Compound, Symmetry, Case, Method, Theoretical electronic band gap [eV], lab value
Ca3WO6, C2/m, "+3% uniaxial strain along [100], other dimensions held", N12-SX, 4.72, "unstrained Ca3WO6 (P21/c): band gap = 3.6 eV (powder, diffuse reflectance)"